DFT-HSE06 run on BeHCl in Cmc21 finished: calculated VBM–CBM gap = 6.8 eV
DFT-r2SCAN run on KZnPO4 in Pna21 finished: calculated VBM–CBM gap = 4.8 eV
DFT-r2SCAN run on Sc4InN2S in P-6m2, #187 finished: calculated VBM–CBM gap = 0.0 eV
DFT-HSE06 run on ZnMn11O16 in C222 finished: calculated VBM–CBM gap = 2.7 eV
DFT-r2SCAN run on Zn4V2O9 in P-3c1, #165 finished: calculated VBM–CBM gap = 1.6 eV
DFT-HSE06 run on AsTeS3 in P2_1/c, #14 finished: calculated VBM–CBM gap = 0.4 eV
DFT-HSE06 run on hafnium pentatelluride in Cm, #8 finished: calculated VBM–CBM gap = 0.5 eV; vs expt.: HfTe5 (Cmcm): band gap = 0.03 eV (single crystal, Arrhenius fit of resistivity)
DFT-HSE06 run on Ba2YbTaO6 in I4/m, #87 finished: calculated VBM–CBM gap = 4.9 eV